DFT results

## rhombohedral CaIn2SnO6 (#146), under biaxial strain of -0.75% in the (10-10) plane
LDA results
cell volume per atom: 12.7 Å3/atom

## orthorhombic BaIn2 (#74)
MACE-MPA-0 (machine-learned potential) results
cell volume per atom: 33.0 Å3/atom

## tetragonal lanthanum niobate (LaNbO4) (#88), under biaxial strain of +0.8% in the (001) plane
PBEsol results
cell volume per atom: 13.9 Å3/atom
experiment: unstrained LaNbO4 (C2/c): volume 13.85 Å³/atom (diffraction)

## Ba2ZnO3 (Immm)
HSE06 results
cell volume per atom: 17.5 Å3/atom
experiment: Ba2ZnO3 (C2/c): volume 17.36 Å³/atom (diffraction)

## trigonal Cs3Bi2Cl9 (P-3m1)
MS-PBEl results
cell volume per atom: 38.8 Å3/atom

## monoclinic Cd3ZnSe3Te (#6), under biaxial strain of -0.8% in the (010) plane
PET-MAD-S 1.6 (machine-learned potential) results
cell volume per atom: 28.5 Å3/atom

## monoclinic Y6SbAs3Se2 (#5)
r2SCAN+SOC results
cell volume per atom: 25.3 Å3/atom

## Ge2TiNbO6 (R3)
r2SCAN+rVV10 results
cell volume per atom: 14.1 Å3/atom